HSE06@PBE run on Bi2Te2Se in R-3m, 2D form, 1 layer finished: theoretical min. direct gap = 1.711 eV; vs expt.: bulk Bi2Te2Se (R-3m): band gap 0.3 eV
rev-vdW-DF2 run on PbGeS3 in P21/c, sheet, 2 layers finished: theoretical min. direct gap = 1.844 eV; vs expt.: bulk PbGeS3 (monoclinic, P21/c): band gap 2.57 eV
DFT-PBE run on Al4PBi2Sb in P3m1, (11-20) surface, 6.5 Å film finished: theoretical min. direct gap = 0.341 eV
DFT (LDA) run on brookite (titanium(IV) oxide), (010)-oriented surface, 9.2 Å film finished: theoretical min. direct gap = 2.529 eV; vs expt.: bulk TiO2 (brookite, Pbca): band gap 3.2 eV (approximate)
HSE06@PBE run on Mg5Zn2O7 in C2/m, (100)-oriented surface, 9.4 Å film finished: theoretical min. direct gap = 4.480 eV
DFT-PBE run on wurtzite SiGe in P63mc, (11-20)-oriented surface, 9.9 Å film, hydrogen-capped finished: theoretical min. direct gap = 1.684 eV
HSE06@PBE run on 3R-silver aluminium oxide, (11-20)-oriented surface, 4.3 Å film finished: theoretical min. direct gap = 2.820 eV
HSE03 run on Pb4SnS2Te3 in R-3m, (11-20)-oriented surface, 4.4 Å film finished: theoretical min. direct gap = 1.678 eV
DFT-PBEsol run on Sn4GeS3Te2 in R3m, (010)-oriented surface, 6.2 Å film finished: theoretical min. direct gap = 0.495 eV
PBE+D3(BJ) run on In2SeS in P3m1, 2D form, 2 layers finished: theoretical min. direct gap = 1.218 eV
DFT-HSE06 run on KNaLi2Te2 in Pmma, (110)-oriented surface, 4.6 Å film finished: theoretical min. direct gap = 2.805 eV
HSE06@PBE run on W2S3Se in Pm finished: theoretical min. direct gap = 1.835 eV
DFT-PBE run on Ga2NAs in R3m, (11-20)-oriented surface, 3.6 Å film finished: theoretical min. direct gap = 2.164 eV
PBEsol+D3(BJ) run on 4H-stannic sulfide, 2D form, 1 layer finished: theoretical min. direct gap = 1.835 eV; vs expt.: bulk SnS2 (CdI2 type, P-3m1): smallest direct gap 2.88 eV (single crystal, forbidden direct transitions, optical absorption)
DFT-r2SCAN run on SnSi2Ge3 in Imm2 finished: theoretical min. direct gap = 0.813 eV
HSE06@PBE run on CdZnO2 in Pmn21, (100)-oriented surface, 6.8 Å film finished: theoretical min. direct gap = 2.422 eV
HSE06@PBE run on CsInTe3 in P21/c, (010) surface, 19.9 Å film finished: theoretical min. direct gap = 1.830 eV
DFT-PBE run on Al5PAs3Sb in R3m finished: theoretical min. direct gap = 0.804 eV
DFT-HSE06 run on Ga2SeS in P3m1 finished: theoretical min. direct gap = 2.042 eV
HSE03 run on CsRbFCl in P4mm, (110) surface, 6.3 Å film finished: theoretical min. direct gap = 5.540 eV
revPBE+D3(BJ) run on stishovite (silicon(IV) oxide) in P42/mnm finished: theoretical min. direct gap = 5.127 eV; vs expt.: optical gap 8.75 eV (single crystal, 290 K, optical absorption threshold)
DFT-PBEsol run on sodium hexafluorophosphate in Fm-3m, (001)-oriented surface, 3.9 Å film finished: theoretical min. direct gap = 7.194 eV
HSE06@PBE run on CsAuO in Cmcm, (100)-oriented surface, 11.6 Å film finished: theoretical min. direct gap = 2.239 eV
HSE06@PBE run on SnGe4Se2Te3 in Cm, (010)-oriented surface, 8.2 Å film (remark: doubtful) finished: theoretical min. direct gap = 1.081 eV
HSE06@PBE run on hafnium zirconate in P21, (001)-oriented surface, 5.2 Å film finished: theoretical min. direct gap = 4.580 eV
DFT-r2SCAN run on GeCSi6 in Cm, (010)-oriented surface, 9.1 Å film (remark: doubtful: the gap is so narrow that the bands may be crossed or inverted) finished: theoretical min. direct gap = 0.130 eV
PBE0@PBE run on BiSbBr6 in R3, 2D form, 3 layers finished: theoretical min. direct gap = 3.838 eV
DFT-PBE run on WMoO6 in Pmn21, sheet, 2 layers finished: theoretical min. direct gap = 1.981 eV
GLLB-SC run on PbZnS2 in R3m finished: theoretical min. direct gap = 2.618 eV
r2SCAN+D3(BJ)-ATM run on Ga2AlAs3 in Imm2, (100)-oriented surface, 6.0 Å film finished: theoretical min. direct gap = 1.065 eV
DFT-PBEsol run on TiSiC2 in P3m1, (11-20)-oriented surface, 6.5 Å film finished: theoretical min. direct gap = 0.852 eV
HSE06@PBE run on Ga2AlSb3 in I-4m2, (100) surface, 6.6 Å film finished: theoretical min. direct gap = 0.999 eV